We ran GGA-PBEsol on perovskite RbMnF<sub>3</sub> and found that its calculated density is 4.403 g/cm³, its average nearest-neighbor distance ⟨d<sub>NN</sub>⟩ is 2.278 Å, its a is 4.207 Å and its avg. NN distance at the Mn site (6 neighbors) is 2.103 Å. When RbMnF3 (Pm-3m) is measured, the density is 4.32 g/cm³ (perovskite) and a = 4.25 Å.
We ran PET-OMat-S (machine-learned potential) on Be3PbS2Se2 (R3m) and found that its wavenumber of the lowest-lying optical phonon at the Brillouin zone centre (negative if imaginary) is 23.24 cm⁻¹.
We ran GGA-PBEsol on PbF<sub>2</sub> (P4<sub>1</sub>2<sub>1</sub>2, tetragonal) and found that its static relative permittivity is 18.8. In experiments on PbF2 (phase not stated), the static permittivity is 29.3.
We ran PBE+U on Mg<sub>3</sub>CoSi<sub>2</sub>O<sub>8</sub> (Imma, orthorhombic) and found that its heat of formation is -2.92 eV atom⁻¹.
When Mn3NiN (P4/mmm) (-1% uniaxial strain along [110]) is calculated with PET-OMat-S (machine-learned potential), the cell volume per atom is 11.1 Å3/atom. In the lab, unstrained Mn3NiN (Pm-3m) shows a volume of 11.74 Å³/atom (diffraction).
We ran DFT-LDA on HfTe (P-6m2, hexagonal) (remark: without LO-TO splitting) and found that its maximum zone-center phonon frequency (no LO-TO splitting) is 191 cm⁻¹.
When Pb5SSe2Te2 (R3m) (-1.2% biaxial strain in the (0001) plane) is calculated with LAK, the harmonic average of the effective mass of holes over crystal directions is 0.130 m_0.
When ZrNbSiN (R3m, rhombohedral) is calculated with DFT-LDA, the wavenumber of the lowest-lying optical phonon at the Brillouin zone centre (negative if imaginary) is 150.2 cm⁻¹.
We ran GGA-PBE on BaPbTeSe (R3m) (+1% uniaxial strain along [0001]) and found that its a is 4.683 Å, its c lattice constant is 23.18 Å, its calculated density is 6.237 g/cm³, its average nearest-neighbor distance ⟨d<sub>NN</sub>⟩ is 3.255 Å, its minimum first-shell distance around Pb is 3.242 Å and its distance from Pb to its farthest first-shell neighbor is 3.270 Å.
When double perovskite LiBa<sub>2</sub>ReO<sub>6</sub> (Fm-3m, cubic) is calculated with GGA-PBEsol, the bulk elastic modulus is 95 GPa.
When Cr<sub>2</sub>NbC<sub>3</sub> (P-3m1, trigonal) is calculated with SevenNet-0 (machine-learned potential), the heat of formation is -0.09 eV atom⁻¹.
When PbSnP<sub>2</sub> (R3m, rhombohedral) is calculated with DFT-LDA, the cell volume per atom is 29.8 Å3/atom.
We ran GGA-PBE on NiAg<sub>2</sub>Hg (C2/m, monoclinic) and found that its a is 10.06 Å, its b is 2.984 Å, its c lattice constant is 4.740 Å, its calculated density is 11.61 g/cm³, its average nearest-neighbor distance ⟨d<sub>NN</sub>⟩ is 2.732 Å and its β (conventional cell) is 107.2 deg.
When ZrSi3O8 (Fmm2) (+1.5% biaxial strain in the (100) plane) is calculated with CHGNet 0.3.0 (machine-learned potential), the elastic strain energy is 3.571 meV per atom and the average in-plane stress (tensile positive) is 1.827 GPa.
When PdCo<sub>3</sub>GeSi<sub>3</sub> (Pm, monoclinic) is calculated with SevenNet-l3i5 (machine-learned potential) (remark: doubtful: it relaxed to a cell whose proportions differ from the given one's by over 8%), the wavenumber of the lowest-lying optical phonon at the Brillouin zone centre (negative if imaginary) is 100.8 cm⁻¹.
When rhombohedral BiFeO<sub>3</sub> (R3c, rhombohedral) (at 2.5 gigapascals) is calculated with GGA-PBE, the max. atomic spin moment m<sub>s</sub> is 3.677 μ_B. In the lab, BiFeO3 (perovskite, R3c) at ambient pressure shows an ordered moment of 3.7 μB (for Fe, neutron diffraction).